Au₂Ag₄Pd₃Mn₂ (C2/m, no. 12) by PBEsol+DMFT -> maximum dynamically screened moment of a d shell in the paramagnetic state 3.959 μ_B, highest instantaneous on-site magnetic moment of the d electrons 4.036 μ_B
Zn₃HgS₄ (P3m1, no. 156), (112̄0)-oriented surface, 9.6 Å thick by EV93 -> electron affinity χ 3.5 eV
Nb2VGa3F18 (P-1) by WC (remark: doubtful: it includes the strain energy of another functional's geometry) -> E_form -2.8 eV/atom
Zn₄P₆N₁₂Se (I4̄3m, no. 217), neutral antisite Se on the P sublattice, 46-atom supercell by r²SCAN -> calculated maximum gap around the Fermi energy 2.524 eV, calculated occupied-unoccupied gap 0.813 eV
Zn₂HgMg₃Cd₂S₈ (C2, no. 5) by HSE06 (remark: doubtful: it includes the strain energy of another functional's geometry) -> formation energy referenced to the C2 phases of CdHg₂ZnS₄ and CdMg₂ZnS₄ -0.164 meV per atom
AgLaMg (P31m, no. 157) by PBEsol -> average DOS within approximately ±0.4 eV of the Fermi level 0.952 states/eV per atom
InMg₅ (R32, no. 155) by HSE06 -> average DOS within approximately ±0.2 eV of the Fermi level 0.381 states/eV per atom
Pd₂MgAs (Pnma, no. 62), (001)-oriented surface, 11.2 Å thick by HSE06 (remark: doubtful: it includes the strain energy of another functional's geometry) -> surface energy σ 1.0 J/m^2
VTiGe (I4/mmm, no. 139), (001)-oriented surface, 6.9 Å thick by r2SCAN+D3(BJ) -> average DOS within approximately ±0.2 eV of the Fermi level 0.784 states/eV per atom
Ru₂ZrSc (Fm3̄m, no. 225), neutral antisite Ru on the Zr sublattice, 32-atom supercell by LDA (VWN) (remark: doubtful: the average over energy may be far from the value at the Fermi level itself, and can even change the other way) -> average DOS within approximately ±0.4 eV of the Fermi level 0.539 states/eV per atom
TiSi2-type Al₂Ru by Hartree-Fock -> calculated maximum gap around the Fermi energy 5.068 eV, calculated occupied-unoccupied gap 5.068 eV [measured: band gap 0.3 eV (polycrystal, 95% dense, Arrhenius fit of resistivity above 500 K)]
ZnRh₉Mg₂ (P4/mmm, no. 123) by HISS -> average DOS within approximately ±0.4 eV of the Fermi level 0.578 states/eV per atom
Pt3AuSb8 (R-3), (0001) surface, 3.8 Å film by HSE06 -> work function Φ 4.3 eV
Zn₂MgSrGe₂ (P3̄m1, no. 164), (112̄0)-oriented surface, 10.7 Å thick by HSE06 -> work function Φ 3.6 eV
Ba2IrZnO6 (Fm-3m) by PBEsol (remark: not the ground state) -> incompressibility 141 GPa
VHf₃C₄ (Pm3̄m, no. 221), Mn at the Hf position, 1 of 12 replaced by HISS -> average DOS within approximately ±0.4 eV of the Fermi level 0.093 states/eV per atom, DOS spin polarization near EF 15.81 %, net spin magnetic moment per cell 6.82 μ_B, maximum spin magnetic moment on a single atom 3.414 μ_B
WSb₂S (C2/m, no. 12), (010)-oriented surface, 4.8 Å thick by LDA -> ionisation energy 4.3 eV
Co10MoWSi8 (I4/mmm) by BEEF-vdW -> net magnetic moment μ 0.3 μ_B/atom
Zn₃CdS₃Te (P3m1, no. 156), Al at the Cd position (next to 1 S and 3 Te), 1 of 6 replaced by r²SCAN -> ΔE_sub 0.4 eV
InAuPtSr (R3m, no. 160) by SOGGA -> average DOS within approximately ±0.4 eV of the Fermi level 0.411 states/eV per atom
SnSrS₂ (Pmn2₁, no. 31), neutral S vacancy (next to 5 Sn and 1 Sr), 32-atom supercell by DD-RSH-CAM -> calculated maximum gap around the Fermi energy 0.665 eV, calculated occupied-unoccupied gap 0.665 eV
MgCd3Hg3Te7 (Cm), neutral Te vacancy (site 5 of 7), 42-atom cell, from the pure elements by LDA (remark: doubtful: it includes the strain energy of another functional's geometry) -> formation energy 2.5 eV
AgRbI₂ (I4̄m2, no. 119) by SevenNet-0 (machine-learned potential) -> min. optical phonon freq. at Γ (imag. as negative) 30.63 1/cm
MgRuIn2 (Cmcm), (110) surface, 9.7 Å film by rev-vdW-DF2 -> average DOS within approximately ±0.2 eV of the Fermi level 0.694 states/eV per atom
alpha-TeO2 (P41212), Ru substituting for Te, 1 in 8 by HSE06 -> unit-cell parameter a 4.947 angstrom, lattice constant c 7.140 angstrom, average of the 4 shortest interatomic distances from the doping site 1.951 angstrom, relative change in volume per atom -5.269 %
Ga5Al2Sb7 (P1), Pb substituting for Ga (site 1 of 3), 1 in 10 by PBEsol -> ΔE_sub 1.1 eV
MnWO4 (P-1), neutral W vacancy, 36-atom cell by r²SCAN -> average nearest-neighbor outward relaxation at the defect site 0.356 angstrom, maximum host-atom displacement 0.623 angstrom
Al₃Ga₄CuLa₂ (C222, no. 21) by SG4 -> average DOS within approximately ±0.4 eV of the Fermi level 0.322 states/eV per atom
V₂FeAg₂RbO₈ (P3̄, no. 147), neutral antisite vanadium on the Ag sublattice, 42-atom supercell by HSE06 (remark: not the ground state; doubtful) -> calculated maximum gap around the Fermi energy 1.186 eV
CdPb₃S₂Te₂ (Pm, no. 6), Ga at the Cd position, 1 of 4 replaced by r²SCAN -> unit-cell parameter a 7.541 angstrom, b 4.399 angstrom, lattice constant c 7.579 angstrom, average of the 3 shortest interatomic distances from the doping site 2.647 angstrom, relative change in volume per atom 1.457 %
Cu₂CeSi₂ (I4/mmm, no. 139), (100)-oriented surface, 4.0 Å thick by r²SCAN -> surface energy σ 1.7 J/m^2
InScMgCa (F4̄3m, no. 216), Zr at the Sc position, 1 of 8 replaced by r²SCAN -> average DOS within approximately ±0.4 eV of the Fermi level 0.632 states/eV per atom